Calculated properties

Formula, Space group, Case, Method, Remark, Result, measured
monoclinic cobalt tantalate, #12, under biaxial strain of -2.4% in the (001) plane, GGA-PBEsol, -, mean atomic volume 11.7 A^3/atom, unstrained CoTa2O6 (P42/mnm): volume 11.43 Å³/atom (diffraction)
tin disulfide, -, two-dimensional crystal, GGA-PBEsol, without LO-TO splitting, highest-frequency Γ mode without LO–TO splitting 354 1/cm, -